{"formula": "Zr2TiPtSi4", "sg": "Pm", "xc": "PBEsol", "remark": "doubtful: it includes the strain energy of another functional's geometry", "heat of formation [eV/atom]": -0.8}
{"formula": "Ge2Sb2Te5", "sg": "Cm", "xc": "AM05", "remark": "doubtful: it includes the strain energy of another functional's geometry", "heat of formation [eV/atom]": -0.1, "experiment": "Ge2Sb2Te5 (layered tetradymite-like, P-3m1): formation enthalpy -96.16 kJ/mol (298 K, silver-saturated, extrapolated from 455-505 K, EMF of galvanic cells)"}
{"formula": "ordered Ge0.5Sn0.5C", "sg": "R3m", "xc": "WC", "remark": "doubtful: it includes the strain energy of another functional's geometry", "heat of formation [eV/atom]": 0.7}
{"formula": "IrCo2Ni", "sg": "P3m1", "xc": "revPBE", "remark": "doubtful: it includes the strain energy of another functional's geometry", "heat of formation [eV/atom]": 0.1}
{"formula": "ordered In0.5Ga0.5N", "sg": "I-42d", "xc": "RPBE", "remark": "doubtful: it includes the strain energy of another functional's geometry", "heat of formation [eV/atom]": -0.1}
{"formula": "L11 PtCu", "xc": "PET-OMAD-S (machine-learned potential)", "heat of formation [eV/atom]": -0.2}
{"formula": "ordered GeS0.5Se0.5", "sg": "P21/m", "case": "isolated sheet, 1-layer slab", "xc": "rVV10", "heat of formation [eV/atom]": -0.2}
{"formula": "MgHg2S2Se", "sg": "P3m1", "xc": "PBE+D3(BJ)", "remark": "doubtful: it includes the strain energy of another functional's geometry", "heat of formation [eV/atom]": -0.6}
{"formula": "HfVN2", "sg": "P-6m2", "xc": "PBEsol", "heat of formation [eV/atom]": -1.4}
{"formula": "TiSn2S4Se2", "sg": "Cm", "xc": "r2SCAN+rVV10", "heat of formation [eV/atom]": -0.8}
{"formula": "ordered Zn0.75Cd0.25O", "sg": "Pm-3m", "xc": "PBE+D3(BJ)", "remark": "doubtful: it includes the strain energy of another functional's geometry", "heat of formation [eV/atom]": -1.2}
{"formula": "ordered Sn0.0625Ge0.0625Si0.875", "sg": "Amm2", "xc": "optB88-vdW", "remark": "doubtful: it includes the strain energy of another functional's geometry", "heat of formation [eV/atom]": 0.0}
{"formula": "ordered W0.5Mo0.5Te2", "sg": "C2/m", "case": "isolated sheet, 1-layer slab", "xc": "PBE", "remark": "doubtful: it includes the strain energy of another functional's geometry", "heat of formation [eV/atom]": -0.1}
{"formula": "TiTaGeSi3", "sg": "C2", "xc": "MACE-MPA-0 (machine-learned potential)", "heat of formation [eV/atom]": -0.4}
{"formula": "Sb4Se3SI4", "sg": "Pm", "xc": "SevenNet-0+D3(BJ) (machine-learned potential)", "heat of formation [eV/atom]": -0.5}
{"formula": "B1 rubidium chloride", "xc": "LDA", "remark": "doubtful: it includes the strain energy of another functional's geometry", "heat of formation [eV/atom]": -2.2, "experiment": "formation enthalpy -435.4 kJ/mol (B1, 298.15 K)"}
{"formula": "ordered Si3.5Ge1.5C2", "sg": "R3m", "xc": "LDA", "heat of formation [eV/atom]": 0.3}
{"formula": "BAlN2", "sg": "Pmn21", "xc": "PET-MAD-S 1.6 (machine-learned potential)", "heat of formation [eV/atom]": -1.2}
{"formula": "Ir4Ni3PdGe3Si5", "sg": "Pm", "xc": "PET-OMat-S (machine-learned potential)", "heat of formation [eV/atom]": -0.5}
{"formula": "Ti2SnGeO8", "sg": "Immm", "xc": "r2SCAN", "heat of formation [eV/atom]": -2.6}
{"formula": "ZrSiSe", "sg": "P4/nmm", "xc": "SCAN", "remark": "doubtful: it includes the strain energy of another functional's geometry", "heat of formation [eV/atom]": -1.2}
{"formula": "In3GaSe4", "sg": "Pm", "xc": "SevenNet-0+D3(BJ) (machine-learned potential)", "heat of formation [eV/atom]": -0.5}
{"formula": "Al4P3Sb", "sg": "Amm2", "xc": "PBEsol", "heat of formation [eV/atom]": -0.4}
{"formula": "alpha-quartz germanium oxide", "sg": "P3121", "xc": "optB88-vdW", "remark": "doubtful: it includes the strain energy of another functional's geometry", "heat of formation [eV/atom]": -1.7, "experiment": "formation enthalpy -550 kJ/mol, or -1.9 eV/atom (298 K, thermochemical tables)"}
{"formula": "LiAg3C2O6", "sg": "P1", "xc": "SevenNet-0 (machine-learned potential)", "heat of formation [eV/atom]": -1.1}
{"formula": "Sn7Si", "sg": "I-42m", "xc": "PBEsol", "remark": "doubtful: it includes the strain energy of another functional's geometry", "heat of formation [eV/atom]": 0.1}
{"formula": "Sn3Si2CGe4", "sg": "Imm2", "xc": "PBE+D3(BJ)", "remark": "doubtful: it includes the strain energy of another functional's geometry", "heat of formation [eV/atom]": 0.2}
{"formula": "LiMg2Sn", "sg": "Cm", "xc": "PBEsol", "remark": "doubtful: it includes the strain energy of another functional's geometry", "heat of formation [eV/atom]": -0.2}
{"formula": "CaSbAsO6", "sg": "P312", "xc": "PBE+D3", "heat of formation [eV/atom]": -1.7}
{"formula": "ordered Sn0.25Ge0.375Si0.375", "sg": "P3m1", "xc": "SevenNet-0 (machine-learned potential)", "heat of formation [eV/atom]": 0.1}
{"formula": "rutile tungsten(IV) oxide", "xc": "PBE", "remark": "doubtful: it includes the strain energy of another functional's geometry", "heat of formation [eV/atom]": -1.9, "experiment": "WO2 (P21/c): formation enthalpy -2.037 eV/atom (298 K, Kubaschewski thermochemical tables)"}
{"formula": "B27 titanium monosilicide", "xc": "PET-OMAD-S (machine-learned potential)", "heat of formation [eV/atom]": -0.9, "experiment": "formation enthalpy -145 kJ/mol (direct reaction calorimetry)"}